DFT results

Si7C in R3, C-site As, substituted fraction x = 1/4 by GGA-PBE => substitution energy -0.8 eV
rhombohedral Bi2Se3 in R-3m, sheet, thickness of 3 layers by GLLB-SC => mean electron effective mass 0.13 m_e
GdYSb2 in R-3m, neutral Y-site vacancy, supercell of 28 atoms by GGA-PBE => density of states within about 0.4 eV of the Fermi level 0.443 states/eV per atom, spin polarisation near the Fermi level -14.42 %, net spin moment of the cell 48.28 μB, largest spin moment on one atom 6.956 μB
La2Sn in P63/mmc by GGA-PBE => lattice constant a 5.674 Å, lattice constant c 6.941 Å, density 6.804 g/cm³, mean distance to the nearest neighbour 3.341 Å, shortest distance between two atoms 3.276 Å
cubic perovskite CsNbO3 by r²SCAN => volume 14 Å³/atom; vs expt.: CsNbO3 (P21/c): volume = 18.67 Å³/atom (diffraction)
zinc-blende InAs, neutral As-site vacancy, supercell of 32 atoms by r²SCAN (remark: doubtful) => net spin moment of the cell 0.333 μB, largest spin moment on one atom 0.015 μB
Au3AgIn(11-20) surface in P3m1, slab thickness = 4.6 Å by GGA-PBE => work function 4.7 eV
ZrTiN2(10-10) surface in R-3m, slab thickness = 3.6 Å by GGA-PBE => density of states within about 0.2 eV of the Fermi level 0.716 states/eV per atom
Sn3GeSi4C8 in R3m by PBEsol+D3 (remark: doubtful: it includes the strain energy of another functional's geometry) => formation energy 0.4 eV/atom
YSc2InN4 in Pmm2 by GGA-PBEsol => lattice constant a 3.266 Å, lattice constant b 4.623 Å, lattice constant c 6.518 Å, density 5.900 g/cm³, mean distance to the nearest neighbour 2.257 Å, mean distance from In to its 6 nearest neighbours 2.352 Å
Fe3Co in Pmma, Co-site Ni, x_Ni = 12.5% by GGA-PBEsol => lattice constant a 3.961 Å, lattice constant b 2.793 Å, lattice constant c 7.940 Å, mean distance from the doped site to its 8 nearest neighbours 2.442 Å, change in volume per atom 0.075 %
CaC2-type SrC2(110) surface, slab thickness = 5.8 Å by r2SCAN+D3(BJ) => electron affinity 2.5 eV
Si3N4, (0001) film, thickness ≈ 7 Å, P substituted for the outermost N by HSE06@PBE => electron affinity 3.9 eV
SnSi2Ge3(010) surface in Imm2, H-capped slab of thickness 12.1 Å by HSE06@PBE => ionization energy 4.5 eV
Mg2Mo3O8 in P63mc, neutral O vacancy (next to 2 Mg and 2 Mo), 26-atom cell, from the pure elements by DFT-LDA (remark: doubtful: it includes the strain energy of another functional's geometry) => formation energy 5.9 eV
NbFeCoSi(110) surface in F-43m, slab thickness = 4.1 Å by GGA-PBEsol => density of states within about 0.2 eV of the Fermi level 0.911 states/eV per atom, largest spin moment on one atom 0.000 μB
In2SeS in P-6m2, Sb substituting for Se, 25% Sb by DFT-LDA (remark: doubtful) => net spin moment of the cell 0.296 μB, largest spin moment on one atom 0.239 μB
GeSi3(11-20) surface in R3m, H-capped slab of thickness 9.7 Å by SevenNet-l3i5 (machine-learned potential) => surface energy relative to the bulk and H2 molecules 0.217 J/m²
MnFe2CoNi2 in P2/m by WC (remark: doubtful: it includes the strain energy of another functional's geometry) => formation energy 0.0 eV/atom
MgZn4CdO6 in P3m1 by GGA-PBE => density 5.265 g/cm³, mean distance to the nearest neighbour 2.009 Å, lattice constant a 3.329 Å, lattice constant c 16.24 Å, mean distance from Zn to its 4 nearest neighbours 2.013 Å, mean distance from Cd to its 4 nearest neighbours 2.181 Å
Hf3ZrO8 in Amm2 by HSE06@PBE => calculated widest gap near the Fermi level 6.371 eV, calculated gap between filled and empty levels 6.371 eV
Cd3CoSeS3 in Amm2 by GGA-PBE => largest spin moment on one atom 2.355 μB, energy of mixing from Cd3CoS4 and Cd3CoSe4 in the Amm2 structure 19.08 meV/atom
PtPdGeSi in P21/m, Ge-site Bi, substituted fraction x = 1/8 by r²SCAN => density of states within about 0.4 eV of the Fermi level 0.292 states/eV per atom
In2GaS4 in P3m1, sheet, 1 layer by r2SCAN+D4 (remark: doubtful) => work function 4.0 eV
MoReS4 in Cm, sheet, 1 layer by GGA-PBE => work function 4.5 eV
SrSnS3 in Pnma, (010) surface, 7.7 Å film by r²SCAN => surface energy 0.5 J/m2
GeTe, (100) film, thickness t ≈ 12 Å by DFT-LDA => ionization energy 4.4 eV
InGaSSe in R3m, sheet, 2 layers by DFT-LDA (remark: doubtful) => electron affinity 5.2 eV
MnO2, (100) film, thickness t ≈ 9 Å by GGA-PBEsol (remark: not the ground state) => largest spin moment on one atom 2.739 μB
HfZrO4 in I41/a, (110) surface, 3.6 Å film by WC => ionization energy 6.1 eV
Ge2PbC3 in P3m1, neutral O interstitial, 24-atom cell, from the pure elements by vdW-DF-cx (remark: doubtful: it includes the strain energy of another functional's geometry) => formation energy -1.1 eV
TiVSi4 in Amm2 by AM05 => calculated band gap 0.0 eV